DFT results

BeZnS2 in P-4m2 | DFT (PBEsol) | formation energy from the elements -0.94 eV/atom
P-Ti3AlC | DFT (PBE) | formation energy from the elements -0.62 eV/atom
rhodium aluminide in P63/mmc | r2SCAN meta-GGA | formation energy from the elements -0.78 eV/atom; vs measured: RhAl (Pm-3m): formation enthalpy -212.7 kJ/mol, or -1.102 eV/atom (powder, direct synthesis calorimetry)
TiMoN2 in Imm2 | r2SCAN meta-GGA | formation energy from the elements -1.23 eV/atom
In2AlP2As in I-4m2 | PET-OMat-S (machine-learned potential) | formation energy from the elements -0.34 eV/atom
ordered Hf0.25Ti0.75N in Cmmm | r2SCAN meta-GGA | formation energy from the elements -1.91 eV/atom
ordered In0.25Ga0.25Al0.5N in I-4 | PW91 (remark: doubtful: it includes the strain energy of another functional's geometry) | formation energy from the elements -0.95 eV/atom
ordered Sn0.25Si0.75 in Fmm2 | optB88-vdW | formation energy from the elements 0.21 eV/atom
TiNiSi in F-43m | DFT (PBEsol) | formation energy from the elements -0.82 eV/atom
Sc4AgRh3 in Im-3m | DFT (PBEsol) | formation energy from the elements -0.78 eV/atom
Mo3Al in Immm | PET-OMat-S (machine-learned potential) | formation energy from the elements -0.10 eV/atom
MoVC in P3m1 | DFT (PBEsol) | formation energy from the elements -0.38 eV/atom